Simulation summary

1. CdZn$_4$S$_4$Te (space group I4/m): PBEsol electronic density of states near the Fermi level (within about 0.2 eV) 0.198 states/eV per atom
2. GaFeCr$_2$N (space group P4/mmm), (001) in-plane biaxial strain of -1.2%: HSE06 (remark: doubtful: the result may owe much to the strain of another method's geometry) electronic density of states near the Fermi level (within about 0.2 eV) 0.352 states/eV per atom, spin polarisation of the electronic states near the Fermi level -29.75 %
3. Ni$_2$TaZn (space group P4/mmm), in the unit cell of MgTaNi$_2$: optB86b-vdW electronic density of states near the Fermi level (within about 0.2 eV) 0.826 states/eV per atom, mean Fermi speed 3.142 10⁵ m/s
4. PtLaGe$_2$ (space group Cmcm): r2SCAN electronic density of states near the Fermi level (within about 0.2 eV) 0.331 states/eV per atom
5. PbCu$_3$ (space group I4/mmm): PBEsol electronic density of states near the Fermi level (within about 0.2 eV) 0.286 states/eV per atom, mean Fermi speed 8.874 10⁵ m/s, energy relative to the Pmmn phase 84.43 meV per atom
6. In$_3$GeBi (space group P2$_1$/m), in the unit cell of In$_3$SnBi: HSE06 (remark: doubtful) electronic density of states near the Fermi level (within about 0.2 eV) 0.252 states/eV per atom
7. MnFeGe (space group Pmmn), +2.4% biaxial strain in the (001) plane: SCAN+rVV10 electronic density of states near the Fermi level (within about 0.2 eV) 0.479 states/eV per atom, spin polarisation of the electronic states near the Fermi level -35.76 %, max. atomic spin moment m$_s$ 3.235 Bohr magnetons
8. Hf4InGa (space group Cmmm): LDA electronic density of states near the Fermi level (within about 0.2 eV) 0.457 states/eV per atom
9. MnP-type SnPd, under uniaxial strain of +0.8% in the [010] direction: r2SCAN electronic density of states near the Fermi level (within about 0.2 eV) 0.234 states/eV per atom, strain energy 0.159 meV per atom, tension-positive uniaxial stress 0.364 GPa
10. Hf2Ti2IrCu (space group P4/mmm): PBEsol electronic density of states near the Fermi level (within about 0.2 eV) 0.474 states/eV per atom, G$_{VRH}$ 72.54 GPa, modulus of elasticity (Hill average) 188.7 GPa, C11 251.6 GPa, C12 106.9 GPa, C13 123.3 GPa
11. RhV (space group Cmmm): WC electronic density of states near the Fermi level (within about 0.2 eV) 0.779 states/eV per atom, mean Fermi speed 2.680 10⁵ m/s
12. Sn$_2$W$_5$V (space group P$\bar{4}$m2): PBEsol electronic density of states near the Fermi level (within about 0.2 eV) 0.545 states/eV per atom
13. tetragonal CoRh$_2$Sb: vdW-DF2 electronic density of states near the Fermi level (within about 0.2 eV) 0.429 states/eV per atom, mean Fermi speed 4.519 10⁵ m/s, spin polarisation of the electronic states near the Fermi level -0.08 %, max. atomic spin moment m$_s$ 1.505 Bohr magnetons, magnetocrystalline anisotropy energy (positive for an easy axis) 0.133 meV per atom, magnetocrystalline anisotropy constant K (K > 0 for an easy axis) 1.498 MJ/m³ [measured: ordered moment 2.24 μB (tetragonal D022 Heusler, single crystal, for Co, 10 K, single-crystal neutron diffraction)]
14. SnHgSe (space group P2$_1$/m), in the unit cell of HgGeSe: PBEsol electronic density of states near the Fermi level (within about 0.2 eV) 0.239 states/eV per atom
15. AgSc$_2$CSn (space group P4/mmm): LAK electronic density of states near the Fermi level (within about 0.2 eV) 0.350 states/eV per atom
16. Zr6N (space group P-31m), +1% uniaxial strain along [11-20], other dimensions held: r2SCAN electronic density of states near the Fermi level (within about 0.2 eV) 0.770 states/eV per atom, strain energy 1.158 meV per atom, tension-positive uniaxial stress 1.877 GPa
17. L12 GaFe$_3$, under uniaxial strain of +1% in the [110] direction: LDA electronic density of states near the Fermi level (within about 0.2 eV) 0.613 states/eV per atom, mean Fermi speed 2.497 10⁵ m/s, spin polarisation of the electronic states near the Fermi level -6.56 %, max. atomic spin moment m$_s$ 2.255 Bohr magnetons [measured: unstrained GaFe3 (Fm-3m): ordered moment 2.18 μB (for Fe, 298 K, site D)]
18. ZnNiCo$_2$Sc$_4$ (space group R$\bar{3}$m): MGGAC electronic density of states near the Fermi level (within about 0.2 eV) 0.640 states/eV per atom
19. Ta3MoCo3Al (space group P-6m2): vdW-DF3-opt1 electronic density of states near the Fermi level (within about 0.2 eV) 0.810 states/eV per atom
20. Ta$_2$PdSe$_6$ (space group C2/m): optPBE-vdW electronic density of states near the Fermi level (within about 0.2 eV) 0.508 states/eV per atom
21. InNiPtMg (space group F$\bar{4}$3m): revTPSS electronic density of states near the Fermi level (within about 0.2 eV) 0.519 states/eV per atom, mean Fermi speed 6.621 10⁵ m/s
22. YAu4Ag2 (space group I4/mmm): vdW-DF2 electronic density of states near the Fermi level (within about 0.2 eV) 0.495 states/eV per atom
23. TiB (space group Pnma), +4.5% strain along [100], no Poisson relaxation: r2SCAN electronic density of states near the Fermi level (within about 0.2 eV) 0.475 states/eV per atom, strain energy 27.31 meV per atom, tension-positive uniaxial stress 17.64 GPa
24. In$_3$Cs$_3$As$_2$ (space group R$\bar{3}$m), in the unit cell of Cs$_3$Li$_3$As$_2$: PBEsol electronic density of states near the Fermi level (within about 0.2 eV) 0.947 states/eV per atom